DFT results

Mg2SnSiO6 [R3] was studied in CAM-B3LYP, where its calculated VBM–CBM gap equals 8.6 eV.

Within DD-r2SCANH, Ca2VAsO7 [Cm] is found to have a calculated VBM–CBM gap of 7.0 eV.

Within DFT (r2SCAN), wurtz-stannite Cu2ZnSiS4 is found to have a calculated VBM–CBM gap of 1.8 eV. Experiment gives it a band gap of 3.04 eV (orthorhombic, wurtzite-derived).

MgSnBr6 [R-3] (biaxial ε∥ = -3%, (0001) plane) was studied in evGW@r2SCAN, where its calculated VBM–CBM gap equals 3.5 eV.

SrSn3Te3Se [Amm2] was studied in hybrid DFT (HSE06), where its calculated VBM–CBM gap equals 0.5 eV.

Within DD-RSH-CAM, r-BN (biaxial ε∥ = +1%, (0001) plane) is found to have a calculated VBM–CBM gap of 6.4 eV. When unstrained BN (3-layer polytype, R3m) is measured, the optical gap is 5.95 eV (8 K, micro-photoluminescence).

Within hybrid DFT (HSE06), GaAlAsSb [Pmm2] (biaxial ε∥ = -1.6%, (001) plane) is found to have a calculated VBM–CBM gap of 0.8 eV.

Within SCAN+rVV10, B4 MgS is found to have a calculated VBM–CBM gap of 4.2 eV.

Within DD-PBE0, MgHg2Cd2S5 [Imm2] is found to have a calculated VBM–CBM gap of 1.6 eV.

PtO2 [P-3m1] (in the unit cell of NiO2) was studied in rVV10 (remark: doubtful: it relaxed to a cell whose proportions differ from the given one's by over 8%), where its calculated VBM–CBM gap equals 1.4 eV. In the lab, PtO2 (P-3m1) shows a band gap of 1.8 eV (nanostructure, quoted from Jin et al.).

Within hybrid DFT (HSE06), tetragonal KNbO3 (under uniaxial strain of +1% in the [001] direction) is found to have a calculated VBM–CBM gap of 3.0 eV.

Nb3IrNi2 [P4/mmm] was studied in HISS, where its calculated VBM–CBM gap equals 0.0 eV.

Within DFT (LDA), K2Ca2BiAs [P4mm] (under biaxial strain of +1.5% in the (001) plane, other dimensions fixed) is found to have a calculated VBM–CBM gap of 1.2 eV.

TaNiRhZn [I-4m2] (in the unit cell of TaIrRhZn) was studied in hybrid DFT (HSE06), where its calculated VBM–CBM gap equals 0.0 eV.

HfZr2O6 [P-31m] was studied in hybrid DFT (HSE06), where its calculated VBM–CBM gap equals 4.9 eV.

wurtzite ZnO (applied [0001]–[1-100] shear of +4.5%) was studied in DFT (r2SCAN), where its calculated VBM–CBM gap equals 1.2 eV. Experimentally, unstrained ZnO (adamantine, P63mc) has a band gap of 3.3 eV (300 K).